DFT results

| compound | symmetry | method | result | lab value |
|---|---|---|---|---|
| CrVO4-type GaPO4 | Cmcm | r2SCAN | high-frequency relative permittivity 3.09; lowest optical phonon frequency 114 cm⁻¹; ω$_{max}$(Γ) with LO–TO splitting 1223 cm⁻¹; dielectric factor 1/ε∞ − 1/ε0 in the Fröhlich coupling 0.222 | GaPO4 (P3121): electronic permittivity = 2.57 (optical) |
| monoclinic barium metaborate | C2, no. 5 | r2SCAN | high-frequency relative permittivity 2.70 | - |
| monoclinic LiAsTe$_2$ | Cc, no. 9 | r2SCAN | high-frequency relative permittivity 18.98 | - |
| PbF2 | Fm-3m | r2SCAN | high-frequency relative permittivity 3.18; lowest optical phonon frequency 105 cm⁻¹; ω$_{max}$(Γ) with LO–TO splitting 328 cm⁻¹ | electronic permittivity = 2.9 (fluorite, approximate value) |
| Tl2Cu2ThTe4 | C2/m | r2SCAN | high-frequency relative permittivity 11.05 | - |
| trigonal rubidium hexafluorozirconate | P$\bar{3}$m1, no. 164 | r2SCAN | high-frequency relative permittivity 2.20 | - |
| tetragonal niobium oxide phosphate | P4$_2$/mbc, no. 135 | r2SCAN | high-frequency relative permittivity 3.10; frequency of the lowest-lying optic mode at the zone centre -14 cm⁻¹; ω$_{max}$(Γ) with LO–TO splitting 1230 cm⁻¹ | - |
| Lu2ZrH2O4 | I4/mmm | r2SCAN | high-frequency relative permittivity 4.82; frequency of the lowest-lying optic mode at the zone centre 72 cm⁻¹; ω$_{max}$(Γ) with LO–TO splitting 1194 cm⁻¹ | - |
| tetragonal Li$_2$ZnTiO$_4$ | I$\bar{4}$, no. 82 | r2SCAN | high-frequency relative permittivity 3.46; frequency of the lowest-lying optic mode at the zone centre 184 cm⁻¹; ω$_{max}$(Γ) with LO–TO splitting 823 cm⁻¹ | - |
| orthorhombic potassium vanadium trioxide | Pbcm, no. 57 | r2SCAN | high-frequency relative permittivity 3.15; lowest optical phonon frequency 42 cm⁻¹; ω$_{max}$(Γ) with LO–TO splitting 1018 cm⁻¹; dielectric factor 1/ε∞ − 1/ε0 in the Fröhlich coupling 0.236 | - |
| tetragonal MgBeF$_4$ | I$\bar{4}$, no. 82 | r2SCAN | high-frequency relative permittivity 1.49; frequency of the lowest-lying optic mode at the zone centre 40 cm⁻¹; ω$_{max}$(Γ) with LO–TO splitting 903 cm⁻¹ | - |
| RbB2F7 | C2/c | r2SCAN | high-frequency relative permittivity 1.72 | - |
| FeOCl-type ScOCl | Pmmn | HSE06 | high-frequency relative permittivity 2.92; frequency of the lowest-lying optic mode at the zone centre 64 cm⁻¹; ω$_{max}$(Γ) with LO–TO splitting 654 cm⁻¹ | - |
| LiAuF4 | I4/mcm | r2SCAN | high-frequency relative permittivity 2.77 | - |
| Mg3N2 | P-3m1 | r2SCAN | high-frequency relative permittivity 5.01; lowest optical phonon frequency 207 cm⁻¹; ω$_{max}$(Γ) with LO–TO splitting 720 cm⁻¹ | - |
| orthorhombic Ba$_4$Ti$_3$O$_{10}$ | Fmm2, no. 42 | r2SCAN | high-frequency relative permittivity 4.99; frequency of the lowest-lying optic mode at the zone centre 64 cm⁻¹; ω$_{max}$(Γ) with LO–TO splitting 676 cm⁻¹; mean polar phonon frequency 198 cm⁻¹ | - |